Q: What does GFN1-xTB (tight binding) give for AsB2N in #6 (+1.5% shear strain between [001] and [010])?
A: The DOS near EF (about ±0.4 eV) is 0.181 states/eV per atom, the strain energy per atom is 0.882 meV per atom and the shearing stress is 1.896 GPa.

Q: What does PBE0@PBE give for S8Sn3Zr in #12 (+0.5% uniaxial strain along [010])?
A: The calculated Eg^dir is 2.174 eV.

Task: estimate the GW (G0W0 from PBE) result for LiNO3 in #167 (+2.25% uniaxial strain along [11-20]).
Answer: calculated Eg^dir 7.078 eV

Experiment gives O2Sn (rutile, P42/mnm) at ambient pressure a band gap of 3.6 eV (single crystal).
Task: estimate the BLYP+D3 result for rutile O2Sn (at 8 GPa).
Answer: calculated Eg^dir 0.397 eV

Q: What does DFT-r2SCAN give for KLaO6Zr2 in #123?
A: The formation energy is -3.54 eV atom⁻¹.

Q: What does SCAN give for Al3As2Sb in #156?
A: The harmonic average of the effective mass of holes over crystal directions is 0.243 m₀, the VRH shear modulus G is 39.78 GPa, the Young's modulus (Voigt–Reuss–Hill average) is 99.77 GPa, the elastic stiffness c11 is 126.6 GPa and the elastic stiffness c12 is 40.07 GPa.

Q: What does LDA (VWN) give for C4HfNb2Ta in #160 (on the lattice of HfNb2VC4)?
A: The DOS near EF (about ±0.2 eV) is 0.296 states/eV per atom.

Task: estimate the DFT-PBE result for Cd2MgS4Zn in #47 (at 6 GPa).
Answer: maximum first-shell bond length around sulfur 2.651 angstrom and volume change -6.590 %

Task: estimate the PBE+rVV10L result for CoCuNiRu in #216.
Answer: magnetic moment per atom 1.01 μ_B/atom

Task: estimate the DFT-PBEsol result for Ga2AlAs3 in Imm2 (+2% biaxial strain in the (001) plane, other dimensions held).
Answer: frequency of the lowest Γ-point optical mode (negative values denote imaginary frequencies) 76.53 cm⁻¹

Task: estimate the DFT-PBE result for Al4C2Ge in #160.
Answer: lattice constant a 3.227 angstrom, c-axis lattice parameter 34.21 angstrom, density ρ 3.303 g cm⁻³, mean nearest-neighbour distance 2.137 angstrom, shortest bond length from Al to its first coordination sphere 1.890 angstrom and maximum first-shell bond length around aluminum 2.393 angstrom

Task: estimate the DFT-PBE result for Ti2PtNiSi4 in Pm.
Answer: lattice constant a 5.921 angstrom, b lattice parameter 2.959 angstrom, c-axis lattice parameter 6.639 angstrom, density ρ 6.595 g cm⁻³, mean nearest-neighbour distance 2.453 angstrom and angle between the a and c axes of the conventional cell 90.48 deg

Task: estimate the PET-OMat-S (machine-learned potential) result for FeMn2 in #164.
Answer: formation energy 0.03 eV atom⁻¹

Task: estimate the SevenNet-0 (machine-learned potential) result for HfO3Zn in #161 (remark: without LO-TO splitting).
Answer: ω_max(Γ) 729 cm⁻¹

Task: estimate the DFT (LDA) result for CuIn2GeO6 in P-6m2 (+3% biaxial strain in the (11-20) plane, other dimensions held).
Answer: maximum site-projected spin moment 0.576 Bohr magnetons and direction-averaged in-plane stress σip (positive for tension) 10.12 GPa

In the lab, BNi3 (Pnma) at ambient pressure shows a volume of 9.48 Å³/atom (293 K, diffraction).
Q: What does DFT-r2SCAN give for BNi3 in #62 (at 3 GPa)?
A: The average volume per atom is 9.1 Å³/atom.

Q: What does DFT-PBE give for a sheet of HgZnCl4 (+0.75% uniaxial strain in its plane, at right angles to a shortest lattice vector)?
A: The ionization potential (IP) is 7.49 eV.

Task: estimate the DFT-PBEsol result for AlGa3In2P6 in #156.
Answer: bulk modulus B0 77 GPa

Q: What does LAK give for GaAlSb2 in R3m (+1% biaxial strain in the (0001) plane)?
A: The calculated energy band gap is 0.66 eV.

Q: What does PBE+D3(BJ) give for STeW in #187 (-2.4% biaxial strain in the (0001) plane)?
A: The lattice strain Δd/d0 of the (0001) planes is 0.920 %.

Task: estimate the PET-MAD-S 1.6 (machine-learned potential) result for ordered Si0.5Ge0.5 in #164.
Answer: VRH shear modulus G 49.30 GPa, Young's modulus (Voigt–Reuss–Hill average) 121.8 GPa, elastic stiffness c11 148.1 GPa, elastic stiffness c12 50.13 GPa, elastic stiffness c13 29.79 GPa and elastic stiffness c33 175.2 GPa

Q: What does SCAN give for La3O6Y in #6 (-1.5% biaxial strain in the (001) plane) (remark: doubtful)?
A: The harmonic average of the effective mass of holes over crystal directions is 1.557 m₀.

Task: estimate the PBE+D3(BJ) result for ordered InSe0.75S0.25 in #156.
Answer: average volume per atom 28.7 Å³/atom

Task: estimate the PBE0@PBE result for Al2BiO8Ta in #3.
Answer: calculated energy band gap 3.94 eV

Q: What does DFT (LDA) give for Al5V2 in #127 (+1% uniaxial strain along [100], other dimensions held)?
A: The DOS near EF (about ±0.4 eV) is 0.615 states/eV per atom.

Task: estimate the DFT-r2SCAN result for IMgScSe2 in #119 (at 1.5 GPa).
Answer: volume change -3.288 %

When FLi (Fm-3m) at ambient pressure is measured, the volume is 8.17 Å³/atom (diffraction).
Q: What does PET-OMat-S (machine-learned potential) give for griceite (FLi) (at 7.5 GPa)?
A: The average volume per atom is 7.6 Å³/atom.

Q: What does DFT-PBE give for SSeV in #187?
A: The DOS near EF (about ±0.2 eV) is 0.439 states/eV per atom, the spin polarization near EF is -28.68 % and the maximum site-projected spin moment is 1.139 Bohr magnetons.

Task: estimate the DFT (LDA) result for ordered WSe0.5Te1.5 in #156 (remark: doubtful: it includes the strain energy of another functional's geometry).
Answer: formation energy -0.21 eV atom⁻¹

Q: What does DFT-PBEsol give for Co2H6SnZr in #38 (+0.8% biaxial strain in the (001) plane)?
A: The magnetic moment per atom is 0.04 μ_B/atom.

In experiments on Fe0.5Ni0.5 (alloy, Fm-3m), the ordered moment is 2.6 μB (for Fe, neutron diffraction and magnetometry).
Q: What does DFT-r2SCAN give for FeNi in #221?
A: The DOS near EF (about ±0.2 eV) is 1.240 states/eV per atom, the mean magnitude of the group velocity on the Fermi surface is 3.261 10⁵ m/s, the spin polarization near EF is -78.22 % and the maximum site-projected spin moment is 3.046 Bohr magnetons.

Task: estimate the DFT-PBE result for Ag2AlInO4 in #2 (P-1 order) (remark: doubtful).
Answer: harmonic average of the effective mass of holes over crystal directions 0.871 m₀